First-principles data

[rev-vdW-DF2] TaSn3S2Se6 (P3m1), at 3 GPa: V/N = 22.7 Å³ per atom
[DFT (LDA)] Sc4RuPd2Zn (R-3m): V/N = 16.6 Å³ per atom
[HISS] Ta2Au (C2/m): V/N = 17.7 Å³ per atom
[r²SCAN+D3(BJ)] Sb4Se2S3 (C2/c): V/N = 30.0 Å³ per atom
[r²SCAN+D3(BJ)] Bi3S3O2 (I4/mmm), at 2 GPa: V/N = 20.0 Å³ per atom; vs observed: Bi3S3O2 (I4/mmm) at ambient pressure: volume = 20.31 Å³/atom (diffraction)
[DFT (PBEsol)] TiTa2Ge6 (C222), +1.6% uniaxial strain along [001]: V/N = 15.8 Å³ per atom
[HSE06+D3] HgGaCl4 (P-1), at 4 GPa: V/N = 23.4 Å³ per atom
[r²SCAN+D3(BJ)] SbAs7O12 (P1): V/N = 15.4 Å³ per atom
[rMS-RPBEl] SrMg2Au2Pb2 (R-3m): V/N = 25.2 Å³ per atom
[DFT (PBEsol)] Y2Mn2Ga2C (C2/m): V/N = 15.8 Å³ per atom
[DFT (PBEsol)] TaNbSi2 (R-3m): V/N = 16.6 Å³ per atom
[EAM (force field)] TiTa4 (Fmmm): V/N = 18.0 Å³ per atom
[r²SCAN+D3(BJ)] Ga2Al4P5As (P3m1), -3% biaxial strain in the (0001) plane: V/N = 19.8 Å³ per atom
[DFT (PBEsol)] Ga2O3 (Pnma) (remark: doubtful: a label or description may not fit the structure that was computed): V/N = 11.8 Å³ per atom; vs observed: Ga2O3 (C2/m): volume = 10.44 Å³/atom (273 K, diffraction)
[DFT (PBEsol)] NbWRu2Ni2 (Imm2): V/N = 13.5 Å³ per atom
[rigid-ion Morse (force field)] Sr2GeO4 (I4/mmm): V/N = 13.1 Å³ per atom